Computed values

B2 NiGa (Pm-3m)
functional: PBEsol
remark: without LO-TO splitting
highest zone-center phonon frequency: 214 cm⁻¹

MgZn4O5 (R3m)
functional: HSE06
theoretical band gap: 2.71 eV
experiment: Zn0.8Mg0.2O (alloy, wurtzite, P63mc): optical gap 3.75 eV (film, 300 K, nominal composition, Mg fraction 0.1725 by EDX, Tauc plot of absorption)

cubic BST50 (BaSrTi2O6) (Fm-3m), ε_[110] = +0.5%, uniaxial
functional: PBE
energy relative to the unstrained cell: 0.246 meV/atom
uniaxial stress, positive in tension: 1.353 GPa

monoclinic Ti2SiTe6 (C2/m), +2% biaxial (001) strain at constant perpendicular cell length
functional: PBEsol
density of states within about 0.2 eV of the Fermi level: 0.468 states/eV per atom

monoclinic Sn4Se5Te3 (Cm)
functional: PBE+D3(BJ)
formation energy: -0.15 eV per atom

tetragonal MoFeCuZn (P4mm)
functional: WC
net magnetic moment: 0.59 μB per atom

rock-salt GeS (Fm-3m)
functional: r2SCAN
shear modulus (Hill average): 51.87 GPa
Young's modulus (Hill average): 124.1 GPa
elastic constant C11: 183.5 GPa
elastic constant C12: 10.32 GPa
elastic constant C44: 36.31 GPa
Poisson's ratio (Hill average): 0.196

MgNbO3 (Pm-3m)
functional: r2SCAN
remark: doubtful: it includes the strain energy of another functional's geometry
formation energy: -2.23 eV per atom

hexagonal LaPd2In (P63/mmc), under 4 GPa pressure
functional: PBEsol
volume: 20.5 Å³ per atom
experiment: LaPd2In (P63/mmc) at ambient pressure: volume 21.84 Å³/atom (293 K, diffraction)

GaAlO3 (Pmn21), +1% biaxial strain in the (001) plane, other dimensions held
functional: LDA
remark: doubtful
hole mass (harmonic mean over directions): 2.479 m_e

MnGeO4 (Cmmm)
functional: PBE
remark: not the ground state
lattice constant a: 6.300 Å
lattice constant b: 6.347 Å
lattice constant c: 2.896 Å
density: 5.493 g/cm³
mean distance to the nearest neighbour: 1.896 Å

BaAgFeAs2 (F222)
functional: r2SCAN
net magnetic moment: 0.00 μB per atom

Ru4Ge3Si (R3), -2% biaxial strain in the (0001) plane
functional: PBE
energy relative to the unstrained cell: 14.35 meV/atom
mean in-plane stress, positive in tension: -8.125 GPa

monoclinic Ge2Si (C2/m), under 4 GPa pressure
functional: LDA
remark: without LO-TO splitting
highest zone-center phonon frequency: 497 cm⁻¹

monoclinic In2Al2S3Se (Pm), (010)-plane biaxial strain: +1.5%
functional: LDA
hole mass (harmonic mean over directions): 0.565 m_e

trigonal Be2AsI (P3m1)
functional: LDA
hole mass (harmonic mean over directions): 0.411 m_e
shear modulus (Hill average): 23.62 GPa
Young's modulus (Hill average): 59.03 GPa
elastic constant C11: 134.3 GPa
elastic constant C12: 44.93 GPa